DFT results

Compound & Symmetry & Case & experiment & Method & Remark & Result \\
\hline
Ag$_3$AsS$_4$ (100) surface & I$\bar{4}$2m & 5.6 Å film & - & optPBE-vdW & - & theoretical bandgap energy 1.58 eV \\
RhGa3 & P42/mnm & - & RhGa3 (Cmc21): volume 15.56 Å³/atom (diffraction) & PET-MAD-S 1.6 (machine-learned potential) & - & average volume per atom 17.4 Å3/atom \\
Sc$_6$Sb$_3$AsSe$_2$ (010) surface & C2/m & 17.7 Å film & - & r²SCAN+D3(BJ) & - & N(E) within ~0.2 eV of E$_F$ 0.402 states/eV per atom \\
Zr4CSb2As & P-3m1 & (11-20) surface, 7.2 Å film & - & DFT (PBEsol) & - & N(E) within ~0.2 eV of E$_F$ 0.641 states/eV per atom \\
TiSc$_4$N$_4$ & I4/m & substitutional La on the Sc site, 1 in 16 & - & r²SCAN+SOC & - & N(E) within ~0.4 eV of E$_F$ 0.426 states/eV per atom \\
Al$_2$In$_3$P$_3$Sb$_2$ & Cm & substitutional Si on the P site (site 3 of 3), 1 in 9 & - & vdW-DF & doubtful: it includes the strain energy of another functional's geometry & energy of substitution 1.53 eV \\
Ge$_3$Si (010) surface & Pmc2$_1$ & 20.6 Å film, hydrogen-capped & - & TPSS & - & electron affinity (EA) 3.72 eV \\
HfNbAg & P4/nmm & (100) surface, 8.5 Å film & - & MACE-MPA-0 (machine-learned potential) & - & γ$_{surf}$ 1.70 J m-2 \\